Formula & Symmetry & Method & Remark & Result & expt. \\
\hline
tetragonal potassium nickel cobalt fluoride KNiCoF$_{6}$ & #131 & r2SCAN+U & - & maximum local magnetic moment 3.11 μ_B; saturation magnetization 0.00 T; lowest energy among non-FM spin configurations, referenced to FM -139 meV per magnetic atom & - \\
tetragonal cesium molybdenum chloride CsMoCl$_{4}$ & #123 & r2SCAN+U+rVV10 & - & maximum local magnetic moment 2.10 μ_B; saturation magnetization 0.00 T; lowest energy among non-FM spin configurations, referenced to FM -81 meV per magnetic atom & - \\
Ni3Al & P63/mmc & DFT (r2SCAN) & the magnetic order is undecided & maximum local magnetic moment 0.38 μ_B; saturation magnetization 0.00 T; magnitude of the spin polarisation P at the Fermi energy 0.0 %; lowest energy among non-FM spin configurations, referenced to FM -0.5 meV per magnetic atom & Ni3Al (Pm-3m): saturation moment per atom 0.0563 μB (magnetization measurement); Ni3Al (cubic Cu3Au type (L1_2), Pm-3m): ordered moment 0.075 μB (for Ni, magnetisation) \\
rhombohedral actinium nickel cobalt oxide Ac$_{2}$NiCoO$_{6}$ & #148 & r2SCAN+U & - & density 9.26 g cm⁻³; formation energy ΔE$_{cp}$ relative to the most competing phases -11 meV atom⁻¹ & - \\
triclinic Pd$_{3}$Se$_{2}$S$_{4}$ & #2 & r2SCAN with spin-orbit coupling & - & spin splitting at the top of the valence band with the r2SCAN meta-GGA 0.000 meV; Rashba spin-orbit coupling strength at the top of the valence band in r2SCAN 0.00 eV Å; r2SCAN spin splitting at the conduction band minimum 0.000 meV; r²SCAN conduction-band-edge Rashba constant 0.00 eV Å; valley splitting at the valence band maximum (r2SCAN) 0.000 meV & - \\
rhombohedral SrAl$_{2}$O(BO$_{3}$)$_{2}$ & #155 & DFT (r2SCAN) & - & volume per atom 13.9 Å³ per atom & volume 13.84 Å³/atom (diffraction) \\
cubic Gd-Au-Cd compound GdAu$_{2}$Cd & #225 & DFT (r2SCAN) & - & calculated bandgap 0.00 eV & - \\
monoclinic calcium iron technetium oxide Ca$_{2}$FeTcO$_{6}$ & #14 & DFT (r2SCAN) & - & net spin moment 0.30 μB/atom & - \\